DFT results

| crystal | space group | system | functional | remark | result | observed |
|---|---|---|---|---|---|---|
| PbMoF6 | P312 | - | HSE06 | - | calculated E_gap 2.02 eV | - |
| CdI2-type SiS2 | - | - | r2SCAN+D3(BJ) | - | hole conductivity effective mass (directional harmonic mean) 0.496 m₀ | - |
| C4H6N2O4 | P-1 | at 2 GPa | r2SCAN+D3(BJ) | - | V/N 8.0 Å^3/atom | C4H6N2O4 (P-1) at ambient pressure: volume = 9.08 Å³/atom (150 K, diffraction) |
| Zr8C4O | P-4m2 | biaxially strained by +1.5% in the (001) plane, cell otherwise fixed | r2SCAN | - | D(E) averaged from about 0.4 eV below to about 0.4 eV above EF 0.495 states/eV per atom; energy difference ΔE with respect to the unstrained lattice 9.346 meV/atom; mean in-plane normal stress in the tension-positive convention 6.140 GPa | - |
| CePtSi | I4_1md | at 4.5 GPa | SevenNet-0 (machine-learned potential) | - | V/N 20.2 Å^3/atom | - |
| Cu2ZnSnS4 | I-4 | (110) in-plane biaxial strain of +0.8% | r2SCAN | - | calculated lowest direct bandgap 0.483 eV | - |
| Hf3N4 | Pnma | - | r2SCAN | - | V/N 12.1 Å^3/atom | Hf3N4 (I-43d): volume = 10.75 Å³/atom (diffraction) |
| Ti2CrRu | Fm-3m | - | r2SCAN+SOC | - | D(E) averaged from about 0.2 eV below to about 0.2 eV above EF 0.790 states/eV per atom; max. atomic spin moment ms 2.570 μ_B; largest single-atom μ_orb (magnitude) 0.007 μ_B | - |
| Ag2CuAl2 | C2/m | - | r2SCAN | - | V/N 15.2 Å^3/atom | - |
| Ba2BiSbO2Te3 | Cm | - | MACE-MPA-0 (machine-learned potential) | - | bulk modulus K 30 GPa | - |
| C2H12Ga2N2 | P2_1/c | - | DSH | - | calculated E_gap 7.84 eV | - |
| ScSiGeTaO8 | I-4m2 | - | r2SCAN | doubtful | conduction-band effective mass 2.08 m₀ | - |
| Sc3Sn | Pm-3m | - | SCAN | - | D(E) averaged from about 0.2 eV below to about 0.2 eV above EF 2.034 states/eV per atom; mean carrier speed at the Fermi energy 1.887 10⁵ m/s | - |
| TiMoPt4Ag2 | P-4m2 | - | SevenNet-0 (machine-learned potential) | - | bulk modulus K 215 GPa | - |
| ordered Mg0.5Cd0.25Zn0.25O | Pm | uniaxially strained by +1.6% along [100], zero transverse strain | PBEsol | - | ⟨dNN⟩ 2.000 angstrom; shortest bond length from Mg to its first coordination sphere 1.940 angstrom; maximum first-shell Mg–neighbour separation r_max 2.034 angstrom | - |
| α-cristobalite-like CO2 | - | - | PBEsol | - | conduction-band effective mass 0.92 m₀ | - |